{"formula": "Cd₃GeI₈", "sg": "No. 166", "case": "(0001) plane strained biaxially by +1%", "xc": "vdW-DF-cx", "lowest optical-branch frequency at the BZ center (negative for an imaginary mode) [1/cm]": 33.78}
{"formula": "TlTeS", "sg": "P1", "case": "+0.75% biaxial strain in the (001) plane", "xc": "DD-r2SCANH", "calculated E_g^dir [eV]": 1.636}
{"formula": "Ga3Al2As3P2", "sg": "Cm", "xc": "r2SCANh", "calculated E_g^dir [eV]": 2.300}
{"formula": "Ti4IrAg", "sg": "P4/mmm", "case": "at 4 GPa", "xc": "GGA-PBEsol", "remark": "without LO-TO splitting", "top zone-centre optical mode [1/cm]": 352}
{"formula": "ordered Rb₀.₅Cs₀.₅ScTe₂", "sg": "No. 187", "xc": "LDA", "V/N [A^3/atom]": 32.7}
{"formula": "α-HgS", "measured": "band gap = 2.1 eV (red HgS)", "xc": "HSE06+D3(BJ)", "calculated band gap [eV]": 2.27}
{"formula": "OsSi₂", "sg": "No. 123", "xc": "GGA-PBEsol", "elastic constant C33 [GPa]": 461.9, "elastic constant C44 [GPa]": 64.84, "VRH Poisson's ratio": 0.287, "longitudinal wave speed c_L in a polycrystal [km/s]": 5.991, "polycrystalline transverse sound velocity [km/s]": 3.272, "elastic Debye temperature θ_D [K]": 445.4}
{"formula": "NiRh₃Zr₈", "sg": "No. 89", "xc": "r²SCAN", "V/N [A^3/atom]": 19.4}
{"formula": "Y2Zr2O7", "sg": "C2/m", "xc": "r²SCAN", "remark": "without LO-TO splitting", "top zone-centre optical mode [1/cm]": 833}
{"formula": "TiPtCuAl", "sg": "No. 216", "xc": "MS-B86bl", "formation energy from the elements [eV per atom]": -0.79}
{"formula": "SiC", "sg": "No. 65", "case": "(001) plane strained biaxially by +0.8%", "xc": "r2SCAN+D3(BJ)", "lowest optical-branch frequency at the BZ center (negative for an imaginary mode) [1/cm]": 258.7}
{"formula": "Al4PAsSb2", "sg": "P3m1", "xc": "r2SCAN+D3(BJ)-ATM", "conduction-band effective mass [m_e]": 0.24}
{"formula": "rhombohedral perovskite LaCuO₃", "case": "(101̄0)-plane biaxial strain: -1.5%, cell clamped out of plane", "xc": "GGA-PBEsol", "density of electronic states g(E) within roughly 0.2 eV on either side of the Fermi level [states/eV per atom]": 0.261, "elastic strain energy [meV atom⁻¹]": 6.398, "half-trace of the in-plane stress tensor (compression negative) [GPa]": -6.388}
{"formula": "Na₂InBiI₆", "sg": "No. 146", "xc": "GGA-PBEsol", "formation energy from the elements [eV per atom]": -0.93}
{"formula": "LaPtAu₂", "sg": "No. 139", "xc": "vdW-DF-C09", "remark": "without LO-TO splitting", "top zone-centre optical mode [1/cm]": 162}
{"formula": "Li2CaI4", "sg": "C2/m", "xc": "HSE", "formation energy from the elements [eV per atom]": -1.61}
{"formula": "CuInSn", "sg": "No. 131", "xc": "GGA-PBEsol", "formation energy from the elements [eV per atom]": -0.03}
{"formula": "MgCd₂S₃", "sg": "No. 156", "case": "(0001) plane strained biaxially by -3%", "xc": "LDA", "elastic strain energy [meV atom⁻¹]": 13.30, "half-trace of the in-plane stress tensor (compression negative) [GPa]": -3.087}
{"formula": "V₄W", "sg": "No. 166", "case": "under 12 GPa", "xc": "GGA-PBEsol", "remark": "without LO-TO splitting", "top zone-centre optical mode [1/cm]": 294}
{"formula": "ZnTiO₃", "sg": "No. 36", "case": "+3% [010] uniaxial strain", "measured": "unstrained ZnTiO3 (R-3): density = 5.16 g/cm³", "xc": "r²SCAN", "unit cell dimension a [angstrom]": 3.005, "cell length b [angstrom]": 14.12, "lattice parameter c [angstrom]": 5.036, "density ρ [g/cm3]": 5.013, "mean distance to the closest neighbouring atom [angstrom]": 1.900, "average strain perpendicular to the loading direction [%]": -0.814}
{"formula": "KCaBiI₆", "sg": "No. 149", "case": "(0001) plane strained biaxially by -0.8%", "xc": "r2SCAN+D3(BJ)-ATM", "orientationally averaged electronic relative permittivity ε_r,∞": 3.857, "orientationally averaged refractive index in the long-wavelength limit": 1.964, "birefringence Δn (n_e − n_o)": -0.135}
{"formula": "K₂Li₂PbO₄", "sg": "No. 12", "xc": "RPA@r2SCAN", "formation energy from the elements [eV per atom]": -1.63}
{"formula": "Zr₄Pt₄PbGeSn₂", "sg": "No. 8", "xc": "GGA-PBEsol", "V/N [A^3/atom]": 20.9}
{"formula": "SrCu₂Te₂", "sg": "No. 139", "case": "+2.4% [100] uniaxial strain", "xc": "rev-vdW-DF2", "calculated E_g^dir [eV]": 0.160}
{"formula": "Ni₅AuSn₂", "sg": "No. 38", "xc": "GGA-PBEsol", "lowest optical-branch frequency at the BZ center (negative for an imaginary mode) [1/cm]": 61.91, "electron-phonon coupling constant λ": 0.196, "electron mean free path λ (300 K) [nm]": 10.01}
{"formula": "Li₂HgPbTe₄", "sg": "No. 121", "xc": "PET-MAD-S 1.6 (machine-learned potential)", "formation energy from the elements [eV per atom]": -0.53}
{"formula": "Sc₂PdAu₃", "sg": "No. 99", "xc": "OFR2", "formation energy from the elements [eV per atom]": -0.85}
{"formula": "YScAl2N4", "sg": "C2/m", "case": "-1.2% biaxial strain in the (010) plane", "xc": "MACE-MPA-0+D3(BJ) (machine-learned potential)", "V/N [A^3/atom]": 10.3}
{"formula": "TiNbRu₃Ga", "sg": "No. 38", "xc": "HISS", "density of electronic states g(E) within roughly 0.2 eV on either side of the Fermi level [states/eV per atom]": 0.080}
{"formula": "Cs₂NaAlH₆", "sg": "No. 225", "xc": "r²SCAN", "density ρ [g/cm3]": 3.372, "mean distance to the closest neighbouring atom [angstrom]": 2.115, "unit cell dimension a [angstrom]": 8.591, "average Al-site bond length (6 nearest neighbors) [angstrom]": 1.790}
{"formula": "ZnAl₂Se₄", "sg": "No. 111", "case": "under uniaxial strain of +1.5% in the [110] direction, other dimensions fixed", "measured": "unstrained ZnAl2Se4 (I-4): band gap = 3.52 eV (13 K, optical energy gap)", "xc": "EV93", "calculated E_g^dir [eV]": 2.523}
{"formula": "ZrPt2S2Te4", "sg": "P3m1", "xc": "rVV10", "K_0 [GPa]": 45}